First-principles data

Formula & Space group & Case & measured & Method & Remark & Result \\
\hline
NaZn4As3 & P4/mmm, tetragonal & - & - & SCAN & doubtful: it includes the strain energy of another functional's geometry & formation energy from the elements -0.2 eV per atom \\
CuGeO2 & Cmc2_1, orthorhombic & - & - & PBE & - & formation energy from the elements -0.8 eV per atom \\
Cu6AlGe & Pmm2, orthorhombic & - & - & PBEsol & - & lattice parameter along the a axis 4.164 Å; length of lattice vector b 5.170 Å; unit-cell parameter c 4.491 Å; mass density 8.260 g cm⁻³; mean nearest-neighbour distance 2.557 Å; min. Cu–1NN distance 2.551 Å \\
ZrMoO6 & Pmm2, orthorhombic & - & - & PBEsol & - & D(E) averaged from about 0.2 eV below to about 0.2 eV above EF 0.961 states/eV per atom \\
GaAl & P-3m1, trigonal & - & - & revPBE & - & theoretical VBM–CBM gap 0.0 eV \\
KY2CuS4 & Cmcm, orthorhombic & under biaxial strain of +1% in the (001) plane & - & PBEsol & - & electron effective mass 0.73 m_e \\
IrNiSi4 & R-3m & at 2.5 GPa & - & PBE & - & D(E) averaged from about 0.2 eV below to about 0.2 eV above EF 0.212 states/eV per atom \\
TiTaGe2Si2 & F222 & +1.6% biaxial strain in the (001) plane, other dimensions held & - & MACE-MPA-0 (machine-learned potential) & - & elastic strain energy 9.630 meV atom⁻¹; half-trace of the in-plane stress tensor (compression negative) 6.072 GPa \\
Sn2S3Se & Imm2, orthorhombic & under biaxial strain of +1.5% in the (001) plane, other dimensions fixed & - & PBE+D3(BJ) & - & theoretical smallest valence-to-conduction band gap at the same k-point 0.677 eV \\
Sr2FeSnO6 & P4/mmm, tetragonal & - & - & PBEsol & doubtful & D(E) averaged from about 0.2 eV below to about 0.2 eV above EF 0.115 states/eV per atom; spin polarization near the Fermi level -15.35 % \\
Ag2TaNbO6 & R3, rhombohedral & - & - & PBE & - & formation energy from the elements -1.9 eV per atom \\
silver plumbite & C2/c, monoclinic & under biaxial strain of -3% in the (001) plane & - & PBE & - & elastic strain energy 4.933 meV atom⁻¹; half-trace of the in-plane stress tensor (compression negative) -1.298 GPa \\
AlN & Fm-3m & - & AlN (2H, P63mc): band gap 6.2 eV (300 K) & r²SCAN & - & theoretical VBM–CBM gap 5.6 eV \\
platinum ditelluride & - & isolated sheet, under an in-plane biaxial strain of +4% & - & PET-OMAD-S (machine-learned potential) & - & lowest ω_opt(Γ) (< 0 if imaginary) 128.6 cm-1 \\
Mg2CdZn2Se5 & Imm2, orthorhombic & - & - & vdW-DF-C09 & - & directionally averaged hole effective mass (harmonic mean) 0.393 m_e \\
Na3H6AsO7 & R3 & - & - & PBE & - & formation energy from the elements -1.4 eV per atom \\
Fe2Co3Au3 & Pmmm & at 4 GPa & - & PBE & - & D(E) averaged from about 0.2 eV below to about 0.2 eV above EF 0.826 states/eV per atom; spin polarization near the Fermi level -65.18 %; highest spin magnetic moment among all atomic sites 2.990 μB \\
FeCoPt & I4mm, tetragonal & - & - & PBEsol & - & magnetic moment 1.6 μB/atom \\
Sb8Te9 & R-3m & -2% uniaxial strain along [11-20] & unstrained Sb8Te9 (R-3m): a = 4.274, c = 102.69 Å (293 K, diffraction) & PBE+D3(BJ) & - & unit-cell parameter c 101.1 Å; mass density 6.668 g cm⁻³; mean nearest-neighbour distance 3.008 Å; min. Te–1NN distance 2.989 Å; longest Te bond length in the first coordination shell 3.156 Å; ⟨ε⊥⟩ 0.674 % \\
WMoTe4 & P2_1/m, monoclinic & - & - & optB88-vdW & - & D(E) averaged from about 0.4 eV below to about 0.4 eV above EF 0.333 states/eV per atom \\
Mn2PdZn & P4/mmm, tetragonal & under biaxial strain of -1.2% in the (001) plane & - & PBE & not the ground state & perpendicular strain ε⊥ along the (001) normal 2.026 % \\
Ga3P2As & Cm, monoclinic & Cm atomic arrangement & - & PBEsol & - & total-energy difference E − E(ordered Imm2) 2.091 meV atom⁻¹ \\
DyMo2Fe10 & Immm & - & - & PBE & 4f levels left out & theoretical Eg sampled on the k-grid (possibly larger than the full-zone gap, set to 0 when less than 0.1 eV) 0.00 eV \\
Si3C2Ge & P3m1, trigonal & - & - & PBE & - & D(E) averaged from about 0.4 eV below to about 0.4 eV above EF 0.150 states/eV per atom \\